{"compound": "15R-silicon carbide", "system": "-0.8% (112̄0) biaxial strain", "method": "HSE", "computed E_gap [eV]": 2.77, "measured": "unstrained SiC (15R, R3m): band gap = 3.0 eV (indirect)"}
{"compound": "AgLaF₄", "space_group": "#123", "method": "DD-RSH-CAM", "computed E_gap [eV]": 7.85}
{"compound": "RbNaPdC₂", "space_group": "#156", "method": "HSE", "computed E_gap [eV]": 2.05}
{"compound": "Li₂MgCdAs₂", "space_group": "#115", "method": "LDA (VWN)", "computed E_gap [eV]": 0.62}
{"compound": "Ag₂Pd₃Sn₂", "space_group": "#160", "system": "keeping the Mg₂Pd₃Sn₂ lattice", "method": "GGA-PBEsol", "computed E_gap [eV]": 0.00}
{"compound": "HfSnO4", "space_group": "P-421m", "method": "DD-RSH-CAM", "computed E_gap [eV]": 5.75}
{"compound": "zinc-blende GaAs", "space_group": "F-43m", "system": "+2.4% uniaxial strain along [111]", "method": "LDA", "computed E_gap [eV]": 0.25, "measured": "unstrained GaAs (zincblende, F-43m): band gap = 1.4 eV"}
{"compound": "β-oxalic acid (C₂H₂O₄)", "system": "under 2 GPa pressure", "method": "GW (G₀W₀@HSE06)", "computed E_gap [eV]": 7.13}
{"compound": "CaNiPN", "space_group": "#129", "method": "revTPSS", "computed E_gap [eV]": 0.00}
{"compound": "Ba₃GeO", "space_group": "#74", "method": "HSE", "computed E_gap [eV]": 0.31, "measured": "Ba3GeO (Pnma): optical gap = 0.58 eV (at an unstated temperature, by diffuse reflectance, on a polycrystal)"}
{"compound": "Cs2MgSiS4", "space_group": "I-42m", "method": "HSE", "computed E_gap [eV]": 4.48}
{"compound": "Pt₃Ag", "space_group": "#187", "method": "HSE", "computed E_gap [eV]": 0.00}
{"compound": "CdHg2ZnTe4", "space_group": "Cm", "method": "HSE", "computed E_gap [eV]": 0.75}
{"compound": "Zn2Cd4SeTe5", "space_group": "P3m1", "system": "+3% biaxial strain in the (0001) plane, other dimensions held", "method": "BEEF-vdW", "computed E_gap [eV]": 0.31}
{"compound": "Sr₂ZnTeO₆", "space_group": "#12", "method": "GGA-PBEsol", "computed E_gap [eV]": 1.74, "measured": "band gap = 4.14 eV (powder, 298 K, diffuse reflectance)"}
{"compound": "Hf2TiC2", "space_group": "R-3m", "method": "LDA", "computed E_gap [eV]": 0.00}
{"compound": "TaNb₂W₃", "space_group": "#123", "method": "LDA", "computed E_gap [eV]": 0.00}
{"compound": "TiRh₂Al", "space_group": "#123", "method": "PBEsol+DMFT", "computed E_gap [eV]": 0.00}
{"compound": "Ag2Ga2GeO6", "space_group": "C2/m", "system": "at 9 GPa", "method": "HSE", "computed E_gap [eV]": 2.63}
{"compound": "LiRhS2", "space_group": "R-3m", "method": "LDA", "computed E_gap [eV]": 0.77}
{"compound": "VNbC2", "space_group": "P-6m2", "system": "on the lattice of TaNbC2", "method": "HSE", "computed E_gap [eV]": 0.00}
{"compound": "tin monophosphide", "space_group": "#8", "method": "GGA-PBEsol", "computed E_gap [eV]": 0.00}
{"compound": "Zr₄AlGa", "space_group": "#97", "method": "HSE", "computed E_gap [eV]": 0.00}
{"compound": "MgVRu₂", "space_group": "#123", "method": "HSE", "computed E_gap [eV]": 0.00}
{"compound": "α′-gallium(III) sulfide", "space_group": "#9", "method": "r2SCAN+rVV10", "computed E_gap [eV]": 2.27, "measured": "band gap = 3.05 eV (monoclinic, single crystal, 300 K, thermoreflectance)"}
{"compound": "MgTiAuZn", "space_group": "#216", "method": "HSE", "computed E_gap [eV]": 0.00}
{"compound": "RuNiIr", "space_group": "#107", "method": "r2SCAN+rVV10", "computed E_gap [eV]": 0.00}
{"compound": "Ca₃Cu₂Zn₂P₄", "space_group": "#164", "system": "-4.5% [0001] uniaxial strain, lateral dimensions fixed", "method": "GGA-PBEsol", "computed E_gap [eV]": 0.00}
{"compound": "Sr₄PBiO", "space_group": "#107", "method": "r2SCAN+D3(BJ)", "computed E_gap [eV]": 1.46}
{"compound": "MgPdF₆", "space_group": "#225", "method": "GW (G₀W₀@r2SCAN)", "computed E_gap [eV]": 5.56}
{"compound": "K₂MgH₃F", "space_group": "#71", "system": "under 3 GPa pressure", "method": "DD-PBE0", "computed E_gap [eV]": 6.52}
{"compound": "Ba₃MgZn₂Cu₆", "space_group": "#12", "method": "GGA-PBEsol", "computed E_gap [eV]": 0.00}